Calculated properties

Crystal & Space group & System & Functional & B0 [GPa] & measured \\
\hline
Co3Cu3Al2 & Amm2 & - & PET-OMat-S (machine-learned potential) & 151 & - \\
cubic GeTe & - & 2 GPa & r²SCAN+rVV10 & 64 & GeTe (R3m) at ambient pressure: bulk modulus 35 GPa (synchrotron powder XRD in a diamond anvil cell) \\